Computed values

We ran GFN1-xTB (tight binding) on ordered MoS0.5Se1.5 [P-3m1, trigonal] (remark: doubtful: it relaxed to a cell whose proportions differ from the given one's by over 8%) and found that its wavenumber of the lowest-lying optical phonon at the Brillouin zone centre (negative if imaginary) is 12.84 cm⁻¹.
When ordered In0.5Ga0.5N [P-4m2, tetragonal] is calculated with GW (G₀W₀@PBE), the calculated smallest direct gap is 0.750 eV. Experiment gives In0.5Ga0.5N (alloy, wurtzite, P63mc) a band gap of 1.75 eV (film, 295 K, optical absorption).
We ran GFN1-xTB (tight binding) on tungsten sulfoselenide [P-6m2, hexagonal] and found that its volume per atom is 17.9 Å3/atom.
When NaBiSe2 [R-3m, rhombohedral] is calculated with GGA-PBE, the calculated energy band gap is 1.06 eV.
When Bi2Sb4SeTe8 [Cm, monoclinic] (biaxially strained by +4.5% in the (100) plane) is calculated with r2SCAN+D3(BJ), the energy relative to the unstrained structure is 15.80 meV atom⁻¹ and the average in-plane normal stress (+ tensile, − compressive) is 1.498 GPa.
We ran RPBE on TiCrN [P3m1, trigonal] (constrained to the TiWN lattice) (remark: doubtful) and found that its DOS within ~0.2 eV of EF is 0.560 states/eV per atom and its ⟨vF⟩ is 2.880 10⁵ m/s.
When ordered SnS0.5Se0.5 [R-3m, rhombohedral] (R-3m atomic arrangement with 38% mixed pairs) is calculated with PET-OMAD-S (machine-learned potential), the heat of formation is -0.45 eV atom⁻¹.
When beta′-AgZn [Pm-3m] is calculated with GGA-PBE, the volume per atom is 16.1 Å3/atom. Experiment gives it a volume of 15.72 Å³/atom (diffraction).
When PtNi3Si4 [Pm, monoclinic] is calculated with RPBE (remark: doubtful: it includes the strain energy of another functional's geometry), the heat of formation is -0.51 eV atom⁻¹.
We ran r²SCAN on In4N3P [P-43m, cubic] and found that its empirical-model Hv is 6.772 GPa, its isotropic aggregate VP is 5.286 km/s, its S-wave velocity of the polycrystalline material is 2.691 km/s and its Debye temperature derived from elastic moduli is 343.6 K.
We ran r²SCAN on ordered Sc0.5In0.5N [P4/mmm, tetragonal] (under uniaxial strain of -0.5% in the [110] direction) and found that its average Poisson strain is 0.145 %.
We ran GGA-PBE on HgGaSeTe [P4/mmm] and found that its mass density is 7.798 g cm⁻³, its mean distance to the closest neighbouring atom is 2.930 Å, its a is 4.163 Å, its cell length c is 5.860 Å and its mean distance between the mercury site and the 6 closest atoms is 2.939 Å.
We ran r2SCAN+rVV10 on Ni2AlAs [Pmc2_1, orthorhombic] and found that its DOS within ~0.2 eV of EF is 0.323 states/eV per atom.
We ran PET-OMAD-S (machine-learned potential) on MoWN2 [P3m1] and found that its Voigt–Reuss–Hill shear modulus is 208.0 GPa, its Hill-averaged Young's modulus is 523.0 GPa, its highest zone-center phonon frequency of the computed cell is 632.8 cm⁻¹ and its energy difference ΔE with respect to the P-6m2 arrangement having 12% dissimilar-atom pairs is -2.065 meV atom⁻¹.
When a two-dimensional crystal of CdNi2Br6 (in-plane uniaxial ε = -1%, ⊥ shortest lattice translation) is calculated with GGA-PBEsol, the largest atomic spin magnetic moment is 1.339 μB, the energy relative to the unstrained structure is 0.596 meV atom⁻¹ and the 2D uniaxial stress σ (positive in tension) is -0.399 N/m.
We ran GFN1-xTB (tight binding) on boron nitride [P-6m2, hexagonal] (biaxially strained by -0.8% in the (0001) plane) and found that its volume per atom is 9.1 Å3/atom. Experimentally, unstrained BN (F-43m) has a volume of 5.91 Å³/atom (diffraction).
We ran GGA-PBE on α-Sr2VO4 [I4/mmm, tetragonal] and found that its a is 3.826 Å, its cell length c is 12.75 Å, its mass density is 5.161 g cm⁻³ and its mean distance to the closest neighbouring atom is 2.110 Å. As measured, Sr2VO4 (I4/mmm) has a = 3.837, c = 12.543 Å (powder, 280 K, high-resolution synchrotron XRD).
We ran rSCAN on ScInGa2O6 [P-3m1] (remark: doubtful: it includes the strain energy of another functional's geometry) and found that its heat of formation is -2.46 eV atom⁻¹.
We ran PET-OMat-S (machine-learned potential) on Co3Ni2Si10 [C2/m, monoclinic] (strained +1.5% in shear between [010] and [001]) and found that its energy relative to the unstrained structure is 0.441 meV atom⁻¹ and its shear stress component is 0.741 GPa.
When AgCu2Sn [Pmn21] (+0.5% biaxial strain in the (001) plane) is calculated with PBE+rVV10L, the DOS within ~0.2 eV of EF is 0.285 states/eV per atom.
We ran GGA-PBEsol on InGaAl4N6 [Cm, monoclinic] and found that its mean distance between the indium site and the 4 closest atoms is 2.103 Å.
We ran GGA-PBE on LaSmCuO4 [I4mm, tetragonal] and found that its DOS within ~0.2 eV of EF is 0.766 states/eV per atom, its spin polarisation of the electronic states near the Fermi level is 87.60 % and its largest atomic spin magnetic moment is 4.919 μB.
When SnGeSi [P3m1, trigonal] is calculated with GGA-PBEsol, the heat of formation is 0.11 eV atom⁻¹.
When 4H-gold is calculated with EAM (force field) (remark: without LO-TO splitting), the highest-frequency Γ mode without LO–TO splitting is 119 cm⁻¹.